At the DFT (PBEsol) level, InMg3N3 in P4/mmm, tetragonal shows a formation energy of -0.35 eV per atom. According to DFT (PBEsol), BaO3 in Aea2 (at 5 GPa) has a volume of 15.1 Å³ per atom. At the r2SCAN meta-GGA level, NbCuO3 in C2/m, monoclinic (+2.4% biaxial strain in the (001) plane, other dimensions held) (remark: doubtful) shows a static dielectric constant of 18.4. At the HSE06 hybrid DFT level, TaGe in Fdd2, orthorhombic shows a density of states within about 0.4 eV of the Fermi level of 0.648 states/eV per atom. At the DFT (PBEsol) level, AlIn2NP2 in I-4m2, tetragonal (remark: without LO-TO splitting) shows a highest zone-center phonon of 469 cm⁻¹. According to DFT (PBEsol), Ag2Ti in Cmmm, orthorhombic has a formation energy of 0.12 eV per atom. At the HSE06 hybrid DFT level, NaHO in Cmc21 shows a theoretical band gap of 5.31 eV. At the DFT (PBEsol) level, Nb3Si5As in C2, monoclinic (on the lattice of Nb3Ge5As) (remark: without LO-TO splitting) shows a highest zone-center phonon of 351 cm⁻¹. At the TM level, Ca2SrAs2P in Amm2, orthorhombic shows a theoretical band gap of 0.15 eV. According to PET-OMat-S (machine-learned potential), TiHfSi in Ima2, orthorhombic (remark: without LO-TO splitting) has a highest zone-center phonon of 379 cm⁻¹. According to DFT-LDA, InZr3 in Pmmm, orthorhombic has a density of states within about 0.2 eV of the Fermi level of 1.159 states/eV per atom. According to r2SCAN-L, AlRhMo in I4mm, tetragonal has a formation energy of -0.48 eV per atom. According to DFT (PBEsol), Ga2In2N3As in Cm, monoclinic has a theoretical band gap of 0.00 eV. At the DFT (PBEsol) level, MgAgSr2 in P4/mmm, tetragonal (on the lattice of Sr2AgZn) shows a phonon-limited resistivity at 300 K of 18.1 μΩ cm. At the r2SCAN+rVV10 level, Sn2Sb2Te5 in P-3m1, trigonal shows a formation energy of -0.20 eV per atom. According to SevenNet-l3i5 (machine-learned potential), Ba4SbAs3O14 in C2/m has a formation energy of -1.82 eV per atom. According to DFT-LDA, MgLaAgP2 in P3m1 has a bulk modulus of 86 GPa. According to mBEEF, SnCoMnTi in F-43m, cubic has a formation energy of -0.29 eV per atom. According to r2SCAN+rVV10, FrCoF6 in R-3 has a formation energy of -2.12 eV per atom. At the DFT-LDA level, r-BN in R3m, rhombohedral (remark: without LO-TO splitting) shows a highest zone-center phonon of 1418 cm⁻¹. As measured, it has a highest zone-centre phonon of 1366 cm⁻¹ (rhombohedral, ABC stacking, powder, Raman spectroscopy). At the HSEsol level, LiNi5 in P4/mmm, tetragonal shows a magnetic moment of 0.59 μB per atom. According to PET-OMat-S (machine-learned potential), AlIn4AsSb4 in R3m, rhombohedral has a formation energy of -0.13 eV per atom. At the DFT (PBEsol) level, alpha-SnS in Pnma, orthorhombic (+1.2% biaxial strain in the (010) plane) (remark: doubtful: it relaxed to a cell whose proportions differ from the given one's by over 8%) shows an energy relative to the unstrained cell of 1.244 meV/atom and a mean in-plane stress, positive in tension of 0.684 GPa. At the TM level, PtIrGe in P-62m, hexagonal shows a volume of 14.9 Å³ per atom.